DFT results

Within SevenNet-0 (machine-learned potential), orthorhombic AlGaNi2CoFeHf2 (space group Pmm2) is found to have a bulk modulus of 161 GPa. monoclinic SnBePSb (space group Cc) was studied in PET-MAD-S 1.6 (machine-learned potential), where its formation energy equals -0.1 eV per atom. Within r2SCAN+rVV10, rhombohedral chromium hexafluoride (CrF6) (space group R-3) (under 4 GPa pressure) is found to have a volume of 10 Å³ per atom. Sn2PtS6 (space group P-3m1) was studied in HSE06+D3(BJ), where its volume equals 20 Å³ per atom. Within DFT (PBEsol), Cu2SnTe3 (space group Cmc21) (-2% biaxial strain in the (001) plane) is found to have a density of states within about 0.4 eV of the Fermi level of 0.331 states/eV per atom, an energy relative to the unstrained cell of 6.818 meV/atom and a mean in-plane stress, positive in tension of -1.935 GPa. Within DFT (PBEsol), rhombohedral VAlMg2O6 (space group R3) (remark: doubtful) is found to have an electron effective mass of 1.95 electron masses. Within HSE06 hybrid DFT, monoclinic Mg4Hg3CdS2Se6 (space group Cm) (+2% strain applied along the [010] axis) is found to have a longest distance from S to its first shell of neighbours of 2.599 Å and a mean transverse strain of -0.716 %. Within r2SCAN meta-GGA, hexagonal ZrHf (space group P-6m2) is found to have a density of states within about 0.2 eV of the Fermi level of 0.773 states/eV per atom and a mean Fermi velocity of 3.702 10⁵ m/s. Within r2SCAN meta-GGA, Sr2Lu2O5 (space group P4/mmm) is found to have a volume of 16 Å³ per atom. monoclinic silver metavanadate (AgVO3) (space group C2/m) was studied in DFT (PBEsol), where its volume equals 14 Å³ per atom. In experiments on AgVO3 (C2/c), the volume is 14.08 Å³/atom (diffraction). Within PET-MAD-S 1.6 (machine-learned potential), monoclinic AgLuCa2Te4 (space group P2/m) is found to have a lowest optical phonon at the zone centre (negative if imaginary) of 28.65 cm⁻¹. Nb3CoNi2Si3 (space group P3m1) was studied in r2SCAN meta-GGA, where its formation energy equals -0.2 eV per atom. Within SevenNet-0 (machine-learned potential), hexagonal Ir6FeTi (space group P-6m2) (remark: not the ground state) is found to have a shear modulus (Hill average) of 65.34 GPa, a Young's modulus (Hill average) of 182.7 GPa, an elastic constant C11 of 382.2 GPa, an elastic constant C12 of 259.5 GPa, an elastic constant C13 of 236.8 GPa and an elastic constant C33 of 462.2 GPa. Within DFT (PBEsol), orthorhombic Al5GaIr6 (space group Cmmm) (in the unit cell of Co6GaAl5) is found to have a calculated band gap of 0.0 eV. C20Cl14N4 (space group P-1) (at 3 GPa) was studied in rVV10, where its volume equals 15 Å³ per atom. BaHTeI (space group P63mc) was studied in MS-B86bl, where its electron effective mass equals 0.81 electron masses. Sc8BiSbTe6 (space group Fmm2) (-2% uniaxial strain along [010]) was studied in r2SCAN meta-GGA, where its calculated band gap equals 0.0 eV. C20H18F2N2O4 (space group P-1) (at 1 GPa) was studied in HISS, where its calculated smallest direct gap equals 2.493 eV. KLiNb2Se6 (space group R3) was studied in DFT (PBEsol), where its shear modulus (Hill average) equals 7.59 GPa, its Young's modulus (Hill average) equals 20.08 GPa, its elastic constant C11 equals 53.46 GPa, its elastic constant C12 equals 13.64 GPa and its elastic constant C13 equals 7.57 GPa. Within DFT-LDA, Co3Ni (space group R-3m) (-3% biaxial strain in the (0001) plane) is found to have a magnetic moment of 1.3 μB per atom. rhombohedral Ca2BO3F (space group R-3c) was studied in AM05 (remark: without LO-TO splitting), where its highest zone-center phonon equals 1228 cm⁻¹. rhombohedral AgNiCo3Nb (space group R3m) was studied in HSE06 hybrid DFT, where its magnetic moment equals 0.8 μB per atom. Within DFT (PBEsol), orthorhombic TaAsS (space group Immm) is found to have a volume of 17 Å³ per atom. Within r2SCAN+D3(BJ), monoclinic Sn2VSe6 (space group C2/m) (+3% strain applied along the [010] axis) is found to have a volume of 24 Å³ per atom. Within PET-OMat-S (machine-learned potential), hexagonal Pd3YbB2 (space group P6/mmm) is found to have a volume of 14 Å³ per atom. AgAlO2 (space group P63/mmc) (+6.75% shear strain between [0001] and [11-20]) was studied in AM05 (remark: doubtful), where its hole mass (harmonic mean over directions) equals 3.986 m_e. Within DFT (PBEsol), orthorhombic Ni2W3Ta (space group Cmmm) is found to have an elastic Debye temperature of 340.3 K. tetragonal Ga2Ca3O6 (space group I4/mmm) was studied in r2SCAN meta-GGA, where its volume equals 12 Å³ per atom. rhombohedral CuCo9WTi (space group R3m) (+1.5% strain applied along the [1-100] axis) was studied in r2SCAN meta-GGA (remark: doubtful), where its density of states within about 0.4 eV of the Fermi level equals 0.808 states/eV per atom, its spin polarisation near the Fermi level equals -63.22 %, its largest spin moment on one atom equals 1.666 μB, its energy relative to the unstrained cell equals 1.636 meV/atom and its uniaxial stress, positive in tension equals 2.946 GPa. A two-dimensional crystal of aluminum oxide chloride (AlOCl) was studied in HSEsol, where its electron affinity equals 1.4 eV. Within HSE06 hybrid DFT, CaMgZr2O6 (space group Pmn21) is found to have a calculated smallest direct gap of 5.735 eV. tetragonal GaAlPt10As2 (space group I4/mmm) was studied in HSE06 hybrid DFT, where its density of states within about 0.4 eV of the Fermi level equals 0.122 states/eV per atom, its shear modulus (Hill average) equals 78.19 GPa, its Young's modulus (Hill average) equals 210.3 GPa, its elastic constant C11 equals 368.0 GPa, its elastic constant C12 equals 132.7 GPa and its elastic constant C13 equals 181.2 GPa.